First-principles data

HSE06 hybrid DFT run on Gd2S3-type yttrium oxide, -3% uniaxial strain along [010] finished: longest O–X distance (X = first-shell neighbor) = 2.758 Å, average lateral strain = 0.791 %
MACE-MPA-0 (machine-learned potential) run on ZrMn2Ga3 in P4/mmm (remark: doubtful: it relaxed to a cell whose proportions differ from the given one's by over 8%) finished: VRH shear modulus G = 28.17 GPa, Young's modulus (Voigt–Reuss–Hill average) = 76.48 GPa, highest zone-center phonon frequency of the computed cell = 213.2 cm-1, νH = 0.357, longitudinal sound speed in the polycrystalline material = 4.170 km/s, transverse wave speed cT in a polycrystalline solid = 1.963 km/s
HSE06 hybrid DFT run on Sr2AuAsO6 in C2/m, -0.75% biaxial strain in the (010) plane finished: a = 10.57 Å, b-axis length = 5.303 Å, c-axis length = 5.015 Å, density ρ = 6.913 g/cm^3, ⟨dNN⟩ = 1.976 Å, d_min(As–first shell) = 1.767 Å
DFT (PBEsol) run on CoPt4 in I4/mmm, -0.8% biaxial strain in the (001) plane (remark: doubtful) finished: MAE (positive for easy axis) = 0.376 meV atom⁻¹, magnetocrystalline anisotropy constant K (K > 0 for an easy axis) = 4.279 MJ/m³, elastic strain energy = 2.077 meV atom⁻¹
MVS run on AgNi3Cu2 in P-3m1 finished: total magnetic moment per atom = 0.28 μB/atom
LDA (VWN) run on Hf2CrRh in P4/mmm finished: electronic DOS in a window of about ±0.2 eV centered on the Fermi energy = 0.850 states/eV per atom, average electron speed at the Fermi level = 2.949 10⁵ m/s, maximum atom-resolved spin moment = 0.000 Bohr magnetons
DFT-LDA run on C22H18O2 in P-1 (remark: doubtful) finished: orientationally averaged effective hole mass (harmonic average) = 3.977 m₀
DFT (PBEsol) run on Ag4Bi3SbO4S4 in I4mm finished: effective mass of electrons = 0.24 m₀
HSE06 hybrid DFT run on chalcostibite copper antimony disulfide in Pnma, at 3 GPa finished: calculated energy band gap = 1.73 eV; vs experiment: CuSbS2 (Pnma): optical gap = 1.4 eV (taken as an indirect edge, at an unstated temperature, by diffuse reflectance, on a powder)
r2SCAN meta-GGA run on SrNiPdSi in R3m finished: formation energy = -0.59 eV per atom
optB86b-vdW run on Pd2CuSn in P4/mmm, at 4 GPa finished: electronic DOS in a window of about ±0.2 eV centered on the Fermi energy = 0.393 states/eV per atom, average electron speed at the Fermi level = 6.905 10⁵ m/s
r2SCAN-L run on C8H4Cl2N2 in C2/c, at 2 GPa finished: calculated min. direct gap = 2.486 eV
MACE-MPA-0 (machine-learned potential) run on Sc5In3 in C2/m (remark: doubtful; without LO-TO splitting) finished: maximum zone-center phonon frequency (no LO-TO splitting) = 233 cm-1
HISS run on NbSSe in R3m finished: calculated energy band gap = 0.00 eV
SOGGA run on ZnGa2Po4 in Ama2 (remark: doubtful: it includes the strain energy of another functional's geometry) finished: formation energy = -0.09 eV per atom
DFT-LDA run on CsCl-type AgSc, +1% biaxial strain in the (001) plane finished: atomic volume = 18.7 A^3/atom; vs experiment: unstrained AgSc (Pm-3m): volume = 19.86 Å³/atom (diffraction)
BEEF-vdW run on KRbCd2Ir2Cl12 in C2 finished: calculated min. direct gap = 2.233 eV
r2SCAN meta-GGA run on Hf4BP3 in Pm-3m finished: atomic volume = 16.9 A^3/atom
HSE06 hybrid DFT run on K2TiBr4I2 in C2/m, at 6 GPa finished: atomic volume = 27.8 A^3/atom
SevenNet-0 (machine-learned potential) run on Hf5BSn3 in P63/mcm finished: K0 = 117 GPa
DFT (PBEsol) run on ZrTiPd2Si4 in Pm, -0.75% biaxial strain in the (001) plane finished: atomic volume = 15.2 A^3/atom
DFT-LDA run on C4F6 in R-3m, at 3 GPa (remark: doubtful) finished: orientationally averaged effective hole mass (harmonic average) = 6.722 m₀
vdW-DF2 run on P2Te3 in P-3m1, on the lattice of As2Te3 finished: K0 = 13 GPa
EAM (force field) run on Ni2CuAl4 in R3m (remark: doubtful: it relaxed to a cell whose proportions differ from the given one's by over 8%) finished: VRH shear modulus G = 32.80 GPa, Young's modulus (Voigt–Reuss–Hill average) = 86.94 GPa, elastic constant C11 = 127.1 GPa, elastic constant C12 = 59.13 GPa, elastic constant C13 = 55.83 GPa, elastic constant C33 = 152.9 GPa
GW (G0W0@HSE06) run on Na2Y2SbCl5 in I4/mmm, at 1 GPa finished: calculated energy band gap = 1.35 eV
DFT (PBEsol) run on Mo3Pt12Al in P4/mmm, on the lattice of Cr3Pt12Al finished: ⟨dNN⟩ = 2.724 Å, average nearest-neighbor distance at the 12-coordinate Mo site = 2.734 Å
MACE-MPA-0 (machine-learned potential) run on Mo2RuNiSi2 in Ima2 finished: VRH shear modulus G = 59.23 GPa, Young's modulus (Voigt–Reuss–Hill average) = 162.0 GPa, highest zone-center phonon frequency of the computed cell = 318.4 cm-1, E − E(R3m ordering) = -8.088 meV atom⁻¹, νH = 0.368, longitudinal sound speed in the polycrystalline material = 6.252 km/s
r2SCAN+D4 run on C11H17NSe3 in P1 (remark: doubtful: the cell isn't fully relaxed) finished: effective mass of electrons = 3.98 m₀
rev-vdW-DF2 run on C4H5BrClN3 in P-1 (remark: doubtful) finished: effective mass of electrons = 4.40 m₀
r2SCAN meta-GGA run on Co7In in Fm-3m (remark: doubtful: two programs disagree under PBEsol) finished: νH = 0.353
PBEsol+SOC run on neodymium cuprate in I4/mmm, at 6 GPa finished: total magnetic moment per atom = 0.79 μB/atom
HSE06 hybrid DFT run on Be2AlGaSi2As6 in P1 finished: calculated energy band gap = 1.67 eV